Calculated properties

Cd2MgZn3Se6 (P1) by MACE-MPA-0 (machine-learned potential) -> formation energy from the elements -0.77 eV/atom
Cs2HfCl4Br2 (I4/mmm) by r2SCAN0 -> cell volume per atom 33.2 Å3/atom
Mo2CSi (Pmn2_1, No. 31) by PBEsol -> lowest optical phonon frequency at Γ (imaginary shown as negative) 135.4 cm^-1, λ_e-ph 0.825, electron MFP at room temperature 2.325 nm
cesium tetrachlorozincate (I4/mmm, No. 139) by PBEsol -> CBM effective mass 0.53 m_0
lanthanum sulfide (P-3m1, No. 164) by HSE06 -> computed band-gap energy 3.16 eV; vs expt.: La2S3 (phase not stated): band gap = 2.91 eV
Rb2CuAuO4 (Amm2, No. 38) by r2SCAN+D3(BJ) -> direction-averaged optical dielectric constant 3.506, zero-frequency electronic refractive index (directional average) 1.872
Sc4As3S (Cmmm, No. 65) by PBEsol -> Debye temperature from elastic wave velocities 451.7 K
As4O2SeS3 (P1) by rVV10 -> compression modulus 20 GPa
Mg6CuGa2 (P-62m, No. 189) by PBEsol -> compression modulus 52 GPa
HfPt3S6Se2 (P3m1) by MACE-MPA-0+D3(BJ) (machine-learned potential) -> cell volume per atom 19.8 Å3/atom
MgTiZrPd (Cmm2, No. 35) by PET-OMat-S (machine-learned potential) -> cell volume per atom 19.0 Å3/atom
Li2HgTe2 (I4/mmm, No. 139) by evGW0@r2SCAN -> strong-absorption onset (α = 10 μm⁻¹) 3.472 eV, reflectance R at λ = 589 nm 20.00 %, index of refraction n for 589 nm light 2.618, 589 nm extinction coefficient 0.020, index of refraction n for 193 nm light 2.354, 193 nm extinction coefficient 1.805
Tl2Ga2S2TeSe (Pm, No. 6) by PBEsol -> computed band-gap energy 0.23 eV
ScIrSn (F-43m, No. 216) by PBEsol -> elastic tensor component C44 32.71 GPa, direction-averaged Drude plasma frequency 4.374 eV, ⟨ρλ⟩ (orientational average) 9.649 10⁻¹⁶ Ω m², VRH Poisson's ratio 0.365, polycrystalline longitudinal sound velocity 4.346 km/s, transverse sound velocity v_t of the polycrystalline aggregate 2.005 km/s
TiV2Co6Sn3 (Immm, No. 71), at 16 gigapascals by PET-OMat-S (machine-learned potential) -> lowest optical phonon frequency at Γ (imaginary shown as negative) 95.26 cm^-1
Al2BP3 (Imm2, No. 44), +0.75% (001) biaxial strain by SOGGA11 -> E_strained − E_unstrained 0.963 meV/atom, average in-plane stress (tensile positive) 1.234 GPa
trichromium silicide (Pm-3n, No. 223), -3.6% (001) biaxial strain by HSE06 -> cell volume per atom 10.4 Å3/atom; vs expt.: unstrained Cr3Si (Pm-3n): volume = 11.81 Å³/atom (diffraction)
Ti3MoNi2 (P4/mmm, No. 123) by MS-B86bl -> mean density of states in a window of roughly ±0.4 eV centred on E_F 1.041 states/eV per atom
Mg2Au3Zn3 (Amm2, No. 38), same cell size and shape as Mg2Ir3Zn3 by HSE06 -> computed band-gap energy 0.00 eV
Li2MgHgF6 (R3, No. 146), uniaxial strain ∥ [0001]: +3% by r2SCAN -> E_strained − E_unstrained 1.924 meV/atom, uniaxial stress (+ tensile, − compressive) 1.829 GPa
HfNbRuN3 (P312) by PBEsol -> formation energy from the elements -0.85 eV/atom
ScNbRh4 (F-43m, No. 216) by vdW-DF-cx (remark: without LO-TO splitting) -> highest Γ-point phonon frequency 337 cm^-1
IrRhCuGa (F-43m, No. 216) by HSE06 -> compression modulus 230 GPa
NbTaW2Mo4 (P4/mmm, No. 123) by PET-MAD-S 1.6 (machine-learned potential) -> lowest optical phonon frequency at Γ (imaginary shown as negative) 107.6 cm^-1